Calculated properties

compound & space group & system & method & remark & result & experiment \\
\hline
MnGaAl$_2$ & #139 & - & HISS & doubtful & lowest optical phonon frequency at Γ (imaginary shown as negative) 132.0 cm-1 & - \\
BaCaLa$_2$Cu & #123 & - & PET-OMAD-S (machine-learned potential) & - & B$_0$ 23 GPa & - \\
ordered CsSbS$_{0.5}$TeSe$_{0.5}$ & #1 & cell parameters taken from Rb$_2$Sb$_2$STe$_2$Se & DFT (r2SCAN) & - & mean distance to the closest neighbouring atom 2.827 Å; ⟨d⟩ from the Cs site to its 5 NNs 3.609 Å & - \\
Mo$_4$Ru & #87 & - & hybrid DFT (HSE06) & - & density of electronic states g(E) within roughly 0.2 eV on either side of the Fermi level 0.737 states/eV per atom & - \\
CsMgBi & #129 & - & hybrid DFT (HSE06) & - & computed band gap E$_g$ 1.02 eV & - \\
Sr2ZnTe2F2 & P-4m2 & - & r2SCAN+D3(BJ) & - & computed lowest direct bandgap 2.298 eV & - \\
titanium orthosilicate & #82 & - & DFT (PBEsol) & doubtful & hole effective mass (harmonic mean over directions) 1.636 m_e & - \\
B4Se4ClF3 & Amm2 & - & r2SCAN+D4 & - & ΔE$_f$ -1.15 eV per atom & - \\
LiCa$_2$AgI$_6$ & #146 & - & AK13 & - & computed band gap E$_g$ 4.27 eV & - \\
Y$_2$HfNbSi$_2$ & #115 & - & DFT (r2SCAN) & - & 300 K lattice-scattering resistivity in the basal plane 46.21 uOhm cm; 300 K lattice-scattering resistivity along c 123.0 uOhm cm; EPC constant λ 0.308; electron MFP at 300 K 4.643 nm & - \\
Na$_2$CaGeCl$_6$ & #146 & pressure: 2 GPa & hybrid DFT (HSE06) & - & computed lowest direct bandgap 5.058 eV & - \\
CsK2LaI6 & R3 & - & DFT (LDA) & - & computed band gap E$_g$ 3.34 eV & - \\
TaNb$_2$N$_3$ & #190 & - & hybrid DFT (HSE06) & - & cell volume per atom 11.2 Å³ per atom & - \\
silicon carbide & #44 & +3% equibiaxial strain in (001) & DFT (r2SCAN) & - & cell volume per atom 11.8 Å³ per atom & unstrained SiC (R3m): volume 10.35 Å³/atom (diffraction) \\
Mg3Zn2Te5 & I-4m2 & +2.25% uniaxial strain along [001] & DFT (r2SCAN) & - & ⟨ε$_∞$⟩ 5.977; direction-averaged n(0) 2.445 & - \\
ordered MgSn$_{0.25}$Ge$_{0.75}$N$_2$ & #1 & - & HSE06+BSE & - & n$_{BSE}$(589 nm) 2.326 & - \\
KAgAlF$_6$ & #5 & - & DFT (PBEsol) & without LO-TO splitting & highest Γ-point phonon frequency 602 cm-1 & - \\
Ta2NbGa2 & P4/mbm & - & hybrid DFT (HSE06) & - & computed band gap E$_g$ 0.00 eV & - \\
Ca$_2$AgAuO$_4$ & #12 & - & hybrid DFT (HSE06) & without LO-TO splitting & highest Γ-point phonon frequency 568 cm-1 & - \\
Rh$_2$B$_3$ & #194 & - & PET-OMat-S (machine-learned potential) & - & lowest optical phonon frequency at Γ (imaginary shown as negative) 87.66 cm-1 & - \\
ordered Ga$_{0.75}$Al$_{0.25}$Sb & #38 & ε_[001] = +1.2%, uniaxial & hybrid DFT (HSE06) & - & lattice constant a 4.335 Å; lattice constant b 8.664 Å; c 12.43 Å; theoretical density 5.145 g/cm3; mean distance to the closest neighbouring atom 2.664 Å; distance from gallium to the closest atom in its first coordination shell 2.662 Å & - \\
NaO$_2$F$_2$ & #12 & - & DFT (r2SCAN) & - & lattice constant a 5.743 Å; lattice constant b 3.555 Å; c 6.206 Å; theoretical density 2.468 g/cm3; mean distance to the closest neighbouring atom 1.739 Å; β (conventional cell) 99.05 deg & - \\
CdSnPAs & #24 & -2% equibiaxial strain in (100) & N12 & - & lowest optical phonon frequency at Γ (imaginary shown as negative) 50.12 cm-1 & - \\
mercury(II) molybdate & #15 & ε_[100] = +2.4%, uniaxial & DFT (r2SCAN) & - & lattice constant b 6.010 Å; c 5.114 Å; theoretical density 7.279 g/cm3; mean distance to the closest neighbouring atom 1.853 Å; distance from oxygen to the closest atom in its first coordination shell 1.724 Å; longest O bond length in the first coordination shell 2.416 Å & HgMoO4 (C2/c): a = 11.282, b = 6.055, c = 5.154 Å (structure determination, on the paper's own axes) \\